DFT results

crystal  symmetry  system  method  remark  result  experiment
BaRhPdSb2  #129  -  PET-MAD-S 1.6 (machine-learned potential)  -  K0 84 GPa  -
ZnIn7  #225  Mg_Zn center, 1 in 4  r²SCAN+rVV10  -  substitution energy -0.73 eV  -
PbO2  Pnma  Ga substituting for Pb, 1 in 8  GGA-PBEsol  -  substitution energy -0.17 eV  -
U3Au3Sn4  #220  neutral Au_Sn center, 40-atom cell  GGA-PBEsol  not the ground state  density of states N(E) averaged over approximately EF ± 0.4 eV 2.221 states/eV per atom; spin polarization near the Fermi level 74.70 %; net spin magnetic moment per cell 22.86 Bohr magnetons; largest local magnetic moment (spin contribution) 1.853 Bohr magnetons  -
Fr2TaOCl5(100) surface  #107  3.5 Å film  HSE  -  nearest-neighbor distance averaged over all atoms 2.540 Å; vertical distance between the film's topmost and bottommost nuclei 3.400 Å; closest atom–atom distance 1.727 Å  -
HfTi2C3(100) surface  #139  9.4 Å film  BEEF-vdW  doubtful: it includes the strain energy of another functional's geometry  E_surf 3.46 J m-2  -
Sc3MoO6  #148  La_Sc center, 1 in 12  GGA-PBEsol  -  substitution energy 0.93 eV  -
Ni2AgSi  P4/mmm  (110) surface, 7.7 Å film  GGA-PBEsol  -  E_surf 1.55 J m-2  -
Sc4AuSeS2  #10  neutral Se_S center (site 1 of 2), 32-atom cell, from the pure elements  r²SCAN  -  ΔEf 0.66 eV  -
NaBeP  #187  Al_Be center, 12.5% Al  TASK  -  calculated energy separation between the highest filled and lowest empty states 0.000 eV  -
CoPtCu12  #148  -  r²SCAN  not the ground state  density of states N(E) averaged over approximately EF ± 0.4 eV 0.340 states/eV per atom; spin polarization near the Fermi level -10.35 %; largest local magnetic moment (spin contribution) 1.909 Bohr magnetons; mixing energy relative to PtCu6 and CoCu6 in the R-3 structure 1.559 meV per atom  -
CdAl4As4S  #160  Zn_Al center (site 3 of 4), 1 in 16  r²SCAN  -  a-axis lattice constant 4.019 Å; cell parameter along the c axis 49.89 Å; mean dopant–neighbour distance over the 4 closest atoms 2.470 Å; volumetric strain based on volume per atom -0.047 %  -
CoRuNi4Cu6  #8  -  GGA-PBEsol  doubtful  net magnetic moment μ 0.18 μB/atom  -
Ag3AsS4  #31  -  HSE  -  a-axis lattice constant 7.919 Å; lattice parameter b 6.993 Å; cell parameter along the c axis 6.660 Å; calculated density 4.744 g/cm³; nearest-neighbor distance averaged over all atoms 2.321 Å; closest atom–atom distance 2.179 Å  a = 7.801, b = 6.973, c = 6.567 Å (diffraction, on the paper's own axes)
Hf4AuGaN2  P-6m2  -  vdW-DF2  -  density of states N(E) averaged over approximately EF ± 0.2 eV 0.371 states/eV per atom  -
BaRu2As2  -  (101) thin film, about 8 Å thick (on the ordered crystal's own axes)  GGA-PBEsol  -  density of states N(E) averaged over approximately EF ± 0.2 eV 0.945 states/eV per atom  -
Pd3S2  R32  (10-11) surface, 8.7 Å film  r²SCAN+rVV10  -  density of states N(E) averaged over approximately EF ± 0.2 eV 0.443 states/eV per atom  -
ThSiSe  #139  Sb_Si center, 1 in 10  GAM  doubtful: it includes the strain energy of another functional's geometry  substitution energy -0.57 eV  -
RhTeCl  C2/m  sheet, 3 layers  HSE06+D3(BJ)  doubtful  average electron effective mass 0.70 m_0  -
Cs4CaF5  #87  -  GGA-PBEsol  without LO-TO splitting  ω_max(Γ) 374 cm-1  -
V2MnBr6  #12  atomically thin sheet, 2 layers  optB86b-vdW  not the ground state  electron affinity (EA) 4.49 eV  -
Zr3CoAl3Sn2(10-10) surface  #189  18.1 Å film  HSE  -  calculated bandgap energy 0.00 eV  -
PdNi3  R-3m  (11-20) surface, 7.7 Å film  r²SCAN  -  vacuum work function 4.41 eV  -
RuRh2CoAl4  #12  -  DFT-LDA  -  density of states N(E) averaged over approximately EF ± 0.4 eV 0.226 states/eV per atom  -
Pd4Au  #71  -  optPBE-vdW  -  density of states N(E) averaged over approximately EF ± 0.2 eV 1.831 states/eV per atom  -
Zr4FeCu3  #123  -  r²SCAN  -  density of states N(E) averaged over approximately EF ± 0.2 eV 0.705 states/eV per atom; spin polarization near the Fermi level -9.39 %; largest local magnetic moment (spin contribution) 1.837 Bohr magnetons  -
Zn2PAt(110) surface  #122  4.2 Å film  mBEEF  -  electron affinity (EA) 3.44 eV  -
Y3PSe2  -  (10-10) film, about 14 Å thick ({211} on the underlying cubic axes), with La for the outermost Y  MS-B86bl  -  vacuum work function 2.47 eV  -
In3AlAsSb3  C2  -  HSE  -  calculated width of the largest electronic gap close to EF 0.421 eV; calculated energy separation between the highest filled and lowest empty states 0.421 eV  -
KMnO4(001) surface  #62  11.1 Å film  LDA+U  -  electron affinity (EA) 5.52 eV  -
In7AlSb8  #38  neutral Al_i center, 32-atom cell, from the pure elements  DFT-LDA  doubtful: it includes the strain energy of another functional's geometry  ΔEf 1.57 eV  -
FeCoP4  P2/m  neutral P vacancy (next to 1 Co, 2 Fe and 1 P), 24-atom cell  GGA-PBEsol  -  mean outward displacement of first-shell atoms from the defect site 0.136 Å; maximum displacement of a host atom from its unrelaxed position 0.242 Å  -